{"formula": "NbSn3S8", "sg": "P-6m2", "xc": "PET-MAD-S 1.6 (machine-learned potential)", "remark": "doubtful: it includes the strain energy of another functional's geometry", "formation energy [eV per atom]": -0.43}
{"formula": "HfTiO4", "sg": "C2/m", "xc": "SevenNet-0 (machine-learned potential)", "formation energy [eV per atom]": -3.31, "observed": "HfTiO4 (orthorhombic alpha-PbO2 type, disordered, Pbcn): formation enthalpy = -2034 kJ/mol (powder, 298 K, oxide-melt solution calorimetry with tabulated oxide enthalpies)"}